{"compound": "MoFe12Bi11CsO38", "space_group": "Imm2", "method": "r2SCAN+rVV10", "energy of formation [eV/atom]": -1.5}
{"compound": "β-Li3PO4", "method": "DFT-r2SCAN", "volume [Å³/atom]": 10, "experimental value": "volume 9.72 Å³/atom (diffraction)"}
{"compound": "W4TiSi3", "space_group": "I4/mcm", "method": "the RPA on formation and cohesion (on r2SCAN's orbitals)", "cohesive energy by the RPA [eV per atom]": 6.73}
{"compound": "RuSr3O5", "space_group": "Pnma", "method": "DFT-r2SCAN", "volume [Å³/atom]": 16}